Calculated properties

With r²SCAN+rVV10, we obtain for MgCl2O4 (Ccce) an atomic volume of 13 Å3/atom. Experimentally, MgKSb (P4/nmm) has a volume of 31.65 Å³/atom (diffraction). With r²SCAN+rVV10, we obtain for MgKSb (P4/nmm) an atomic volume of 31 Å3/atom. Calculations on Li4O5S (F-43m) with r²SCAN+D4 yield an atomic volume of 12 Å3/atom. With r²SCAN+rVV10, we obtain for KGe2SbTe4 (R-3m) an atomic volume of 31 Å3/atom. Experimentally, MgF2 (P42/mnm) has a volume of 10.87 Å³/atom (diffraction). Calculations on MgF2 (C2/m) with r²SCAN+rVV10 yield an atomic volume of 13 Å3/atom. With r2SCAN meta-GGA, we obtain for Ga5Zn6Ca3 (Immm) an atomic volume of 18 Å3/atom. Calculations on Ca3Li2Na3N2 (P-4m2) with r2SCAN meta-GGA yield an atomic volume of 25 Å3/atom. With r2SCAN meta-GGA, we obtain for OsCrTa2 (Fm-3m) an atomic volume of 15 Å3/atom. Calculations on PaTe (R-3m) with r2SCAN meta-GGA yield an atomic volume of 30 Å3/atom. With r2SCAN meta-GGA, we obtain for SnZr2N (P63/mmc) an atomic volume of 17 Å3/atom. Calculations on Zr4CN3 (R-3m) with DFT (PBEsol) yield an atomic volume of 12 Å3/atom. Experiment gives ZnTl2I4 (P21) a volume of 38.66 Å³/atom (diffraction). With r²SCAN+rVV10, we obtain for ZnTl2I4 (P21) an atomic volume of 39 Å3/atom.